DFT (PBE) gives 2H-AlAuO2 a unit-cell parameter a of 2.932 Å, a c-axis lattice parameter of 12.32 Å, a volumetric mass density of 9.263 g/cm^3 and a mean nearest-neighbour distance of 1.989 Å.

rev-vdW-DF2 gives trigonal S3SeSnW [P3m1] a unit-cell parameter a of 3.502 Å, a c-axis lattice parameter of 11.97 Å, a volumetric mass density of 6.241 g/cm^3 and a mean nearest-neighbour distance of 2.523 Å.

DFT (PBEsol) gives orthorhombic Nb2O8TaW [Cmm2] a unit-cell parameter a of 6.944 Å, a b-axis length of 6.975 Å, a c-axis lattice parameter of 5.706 Å, a volumetric mass density of 8.154 g/cm^3 and a mean nearest-neighbour distance of 2.001 Å.

PBE+U predicts that orthorhombic AsGdKP [P212121] has a unit-cell parameter a of 5.515 Å, a b-axis length of 8.469 Å and a c-axis lattice parameter of 9.930 Å.

DFT (PBE) gives monoclinic Hf3Si8Ti5 [Pm] (biaxial ε∥ = +1.5%, (001) plane) a unit-cell parameter a of 6.800 Å, a b-axis length of 3.759 Å, a c-axis lattice parameter of 10.12 Å, a volumetric mass density of 6.417 g/cm^3, a mean nearest-neighbour distance of 2.537 Å and a d_min(Ti–first shell) of 2.549 Å.

DFT (PBE) predicts that PtV2P2Br2 [C2/m] (-1% uniaxial strain along [100]) has a unit-cell parameter a of 12.57 Å, a b-axis length of 3.489 Å, a c-axis lattice parameter of 6.252 Å, a volumetric mass density of 6.480 g/cm^3, a mean nearest-neighbour distance of 2.408 Å and a d_min(V–first shell) of 2.297 Å.

DFT (PBE) gives tetragonal Co6MoTa [P4/mmm] (biaxial ε∥ = +3%, (001) plane) a unit-cell parameter a of 3.717 Å, a c-axis lattice parameter of 7.020 Å, a volumetric mass density of 10.79 g/cm^3, a mean nearest-neighbour distance of 2.539 Å, a d_min(Ta–first shell) of 2.592 Å and a longest center-to-vertex distance in the Ta coordination polyhedron of 2.629 Å.

r2SCAN meta-GGA predicts that tetragonal CdAs2 (cadmium diarsenide) [I4122] (biaxial ε∥ = +2%, (001) plane) has a unit-cell parameter a of 8.215 Å, a c-axis lattice parameter of 4.644 Å, a volumetric mass density of 5.558 g/cm^3, a mean nearest-neighbour distance of 2.546 Å, a d_min(As–first shell) of 2.446 Å and a longest center-to-vertex distance in the As coordination polyhedron of 2.745 Å. As measured, unstrained CdAs2 (I4122) has a = 7.95, c = 4.67 Å (powder, X-ray diffraction) and a density of 5.8 g/cm³ (directly measured).

DFT (PBEsol) predicts that cubic BiFeO6Pb2 [Fm-3m] (at 5 GPa) (remark: not the ground state) has a unit-cell parameter a of 8.044 Å, a volumetric mass density of 9.892 g/cm^3 and a mean nearest-neighbour distance of 2.084 Å.

DFT (PBEsol) gives orthorhombic AsGaIn3P3 [Pmm2] (biaxial ε∥ = +1.2%, (001) plane) a unit-cell parameter a of 4.153 Å, a b-axis length of 8.338 Å, a c-axis lattice parameter of 5.735 Å, a volumetric mass density of 4.866 g/cm^3, a mean nearest-neighbour distance of 2.480 Å and a d_min(In–first shell) of 2.542 Å.

r2SCAN meta-GGA predicts that SnPb2SiGe4 [Amm2] (-1.5% biaxial strain in the (010) plane) has a unit-cell parameter a of 4.222 Å, a b-axis length of 8.649 Å, a c-axis lattice parameter of 12.09 Å, a volumetric mass density of 6.410 g/cm^3, a mean nearest-neighbour distance of 2.543 Å and a d_min(Sn–first shell) of 2.590 Å.

DFT (PBE) predicts that monoclinic LuTaO4 (lutetium orthotantalate) [P2/c] has a unit-cell parameter a of 5.006 Å, a b-axis length of 5.755 Å, a c-axis lattice parameter of 5.248 Å, a volumetric mass density of 9.239 g/cm^3, a mean nearest-neighbour distance of 1.983 Å and a conventional unit-cell parameter β of 93.29 deg. Experimentally, it has a = 5.237, b = 5.424, c = 5.058 Å (M'-type fergusonite, P2/a, ceramic, P2/a setting, powder XRD, on the paper's own axes). Experimentally, LuTaO4 (phase not stated) has a density of 9.75 g/cm³.

DFT (PBE) predicts that cubic BaHf2O6Sr [Fm-3m] (at 7.5 GPa) has a unit-cell parameter a of 8.220 Å, a volumetric mass density of 8.107 g/cm^3, a mean nearest-neighbour distance of 2.225 Å and a mean distance between the hafnium site and the 6 closest atoms of 2.055 Å.

DFT (PBEsol) predicts that cubic CaFeO6SrTa [F-43m] has a unit-cell parameter a of 7.870 Å, a volumetric mass density of 6.275 g/cm^3 and a mean nearest-neighbour distance of 2.130 Å.

r2SCAN meta-GGA gives orthorhombic GeSiW [Amm2] (uniaxial strain ε = -1% along [010]) a unit-cell parameter a of 9.268 Å, a b-axis length of 4.579 Å, a c-axis lattice parameter of 7.998 Å, a volumetric mass density of 11.14 g/cm^3, a mean nearest-neighbour distance of 2.616 Å and a d_min(Ge–first shell) of 2.609 Å.

DFT (PBEsol) gives orthorhombic C4Ge3Si7 [Imm2] a unit-cell parameter a of 3.289 Å, a b-axis length of 23.97 Å, a c-axis lattice parameter of 4.992 Å, a volumetric mass density of 3.904 g/cm^3, a mean nearest-neighbour distance of 2.019 Å and a d_min(Ge–first shell) of 2.298 Å.

DFT (PBEsol) predicts that orthorhombic CGe2Si5Sn2 [Imm2] has a unit-cell parameter a of 3.853 Å, a b-axis length of 3.872 Å, a c-axis lattice parameter of 27.87 Å, a volumetric mass density of 4.275 g/cm^3, a mean nearest-neighbour distance of 2.319 Å and a d_min(Ge–first shell) of 2.370 Å.

DFT (PBE) gives orthorhombic CaCu4Li [Cmmm] (biaxial ε∥ = +0.5%, (100) plane) a unit-cell parameter a of 5.016 Å, a b-axis length of 9.297 Å, a c-axis lattice parameter of 4.195 Å, a volumetric mass density of 5.113 g/cm^3, a mean nearest-neighbour distance of 2.601 Å and a d_min(Cu–first shell) of 2.508 Å.

DFT (PBEsol) gives Os4Cd3Si3 [C2/m] a unit-cell parameter a of 14.30 Å, a b-axis length of 2.984 Å, a c-axis lattice parameter of 7.127 Å, a volumetric mass density of 13.22 g/cm^3, a mean nearest-neighbour distance of 2.516 Å and a conventional unit-cell parameter β of 102.3 deg.

DFT (PBE) predicts that rhombohedral Ge3Sn2 [R-3m] (biaxial ε∥ = -0.8%, (0001) plane) has a unit-cell parameter a of 4.299 Å, a c-axis lattice parameter of 53.28 Å, a volumetric mass density of 5.319 g/cm^3, a mean nearest-neighbour distance of 2.592 Å, a d_min(Sn–first shell) of 2.654 Å and a longest center-to-vertex distance in the Sn coordination polyhedron of 2.878 Å.

DFT (PBEsol) predicts that ScCu2InO4 [C2/m] (-0.75% biaxial strain in the (001) plane) has a unit-cell parameter a of 11.47 Å, a b-axis length of 3.229 Å, a c-axis lattice parameter of 5.699 Å, a volumetric mass density of 5.584 g/cm^3, a mean nearest-neighbour distance of 1.890 Å and a d_min(O–first shell) of 1.806 Å.

PBE+D3(BJ) gives monoclinic MoSSe3W [Cm] (biaxial ε∥ = -0.8%, (100) plane) a unit-cell parameter a of 25.98 Å, a b-axis length of 3.220 Å, a c-axis lattice parameter of 5.572 Å, a volumetric mass density of 8.003 g/cm^3, a mean nearest-neighbour distance of 2.481 Å and a d_min(Mo–first shell) of 2.405 Å.

r2SCAN meta-GGA gives tetragonal Ca3Cl2Cu2O4 [I4/mmm] (uniaxial strain ε = -1.2% along [001]) a unit-cell parameter a of 3.841 Å, a c-axis lattice parameter of 21.28 Å, a volumetric mass density of 4.043 g/cm^3, a mean nearest-neighbour distance of 2.230 Å, a d_min(Ca–first shell) of 2.465 Å and a longest center-to-vertex distance in the Ca coordination polyhedron of 2.490 Å. When unstrained Ca3Cl2Cu2O4 (I4/mmm) is measured, a = 3.861, c = 21.349 Å (powder X-ray diffraction).

DFT (PBEsol) predicts that orthorhombic AlCuMoNi [Pmmm] (biaxial ε∥ = +1%, (001) plane) has a unit-cell parameter a of 3.694 Å, a b-axis length of 3.734 Å, a c-axis lattice parameter of 3.750 Å, a volumetric mass density of 7.870 g/cm^3, a mean nearest-neighbour distance of 2.626 Å and a d_min(Cu–first shell) of 2.626 Å.